{"compound": "La2O3", "space_group": "Pbcn", "method": "DFT-PBEsol", "mean electronic relative permittivity": 4.703, "long-wavelength refractive index (mean over directions)": 2.169, "measured": "La2O3 (P-3m1): electronic permittivity = 4 (refractive index squared), refractive index = 1.89 (at 2000 nm)"}
{"compound": "AcSCl", "space_group": "F-43m", "method": "DFT-r2SCAN", "mean electronic relative permittivity": 4.323, "long-wavelength refractive index (mean over directions)": 2.079, "birefringence (extraordinary less ordinary index)": 0.000}
{"compound": "BiFTe", "space_group": "P63mc", "method": "DFT (LDA)", "mean electronic relative permittivity": 9.468, "long-wavelength refractive index (mean over directions)": 3.077}
{"compound": "RbCdIrBr4Cl2", "space_group": "C2", "method": "DFT-PBEsol", "mean electronic relative permittivity": 3.593, "long-wavelength refractive index (mean over directions)": 1.895}
{"compound": "BBr2KO3Zn2", "space_group": "R32", "method": "PBEsol+U", "mean electronic relative permittivity": 2.653, "long-wavelength refractive index (mean over directions)": 1.629, "birefringence (extraordinary less ordinary index)": 0.036}
{"compound": "alpha-P2Zn", "space_group": "P43212", "system": "biaxially strained by +2% in the (001) plane", "method": "r2SCAN+D3(BJ)", "mean electronic relative permittivity": 9.019, "long-wavelength refractive index (mean over directions)": 3.003, "measured": "unstrained P2Zn (P41212): refractive index = 3.115 (single crystal, at 632.8 nm, along c, 293 K)"}
{"compound": "Ca4AsS2Cl", "space_group": "I4/mmm", "method": "DFT-PBEsol", "remark": "doubtful", "mean electronic relative permittivity": 6.072, "long-wavelength refractive index (mean over directions)": 2.464}
{"compound": "CdSeTe3Zn3", "space_group": "Amm2", "system": "biaxially strained by +1% in the (010) plane", "method": "DFT-PBEsol", "remark": "doubtful", "mean electronic relative permittivity": 8.880, "long-wavelength refractive index (mean over directions)": 2.980}